DFT results

crystal & space group & system & method & remark & result & experimental value \\
\hline
L10 PtZn & - & - & HSE06 & - & mean atomic volume 14.3 Å³ per atom & volume = 14.40 Å³/atom (diffraction) \\
In2Ga2SbAs3 & R3m & - & PET-OMat-S (machine-learned potential) & - & elastic tensor component C44 23.96 GPa; VRH Poisson's ratio 0.268; empirically estimated Vickers hardness 4.084 GPa; speed of sound (longitudinal, polycrystalline) 4.034 km s⁻¹; polycrystalline transverse sound velocity 2.269 km s⁻¹; elastic-constant Debye temperature TD 246.7 K & - \\
ordered Ge0.75Sn0.25 & P3m1, No. 156 & - & PBEsol & - & mean density of states in a window of roughly ±0.2 eV centred on EF 0.097 states/eV per atom & - \\
Pd3PtSr2 & R-3m, No. 166 & +1.6% biaxial strain in the (10-10) plane & r2SCAN+SOC & - & mean density of states in a window of roughly ±0.2 eV centred on EF 0.469 states/eV per atom; strain energy 5.056 meV/atom; mean biaxial stress (tension positive) 2.422 GPa & - \\
Zn4Mg4S7Se & P3m1, No. 156 & - & r2SCAN-L & doubtful: it includes the strain energy of another functional's geometry & formation energy -1.23 eV/atom & - \\
Mn2Ba3O5 & Immm, No. 71 & - & HISS & not the ground state & net magnetic moment μ 0.66 Bohr magnetons per atom & - \\
ZrPt2In & Fm-3m & - & SCAN & - & mean density of states in a window of roughly ±0.2 eV centred on EF 0.520 states/eV per atom; ⟨vF⟩ 6.836 10⁵ m/s & - \\
TaNbSi2C4 & P3m1 & - & optB88-vdW & - & calculated bandgap 0.00 eV & - \\
MnZnF6 & R-3, No. 148 & on the lattice of ZnIrF6 & MVS & - & net magnetic moment μ 0.38 Bohr magnetons per atom & unstrained MnZnF6 (LiSbF6 type, R-3): saturation moment per atom = 0.359 μB (4.2 K, magnetization vs 1/H) \\
SrInS2Cl & C2/m & - & DD-r2SCANH & - & calculated bandgap 3.68 eV & - \\
Sr2Ba2SSe3 & Pmmm, No. 47 & - & r2SCAN+D3(BJ)-ATM & - & formation energy -2.41 eV/atom & - \\
CaSr2Te3 & P-3m1, No. 164 & - & WC & - & mean atomic volume 34.3 Å³ per atom & - \\
GaAl4P2As3 & I-4m2 & +0.75% uniaxial strain along [110] & PBEsol & - & lowest zone-centre optic mode frequency (negative when imaginary) 71.75 cm⁻¹; mean electronic dielectric constant ε∞ 9.541; static refractive index n(0) averaged over directions 3.089 & - \\
In2Se & P-3m1 & -1.5% biaxial strain in the (11-20) plane, other dimensions held & LDA & without LO-TO splitting & highest-frequency Γ mode without LO–TO splitting 144 cm⁻¹ & - \\
ZrIn2MgN4 & I-42m, No. 121 & - & PET-OMat-S (machine-learned potential) & - & formation energy -0.61 eV/atom & - \\
InVO4 & F-43m & - & r2SCANh & - & calculated bandgap 5.12 eV & - \\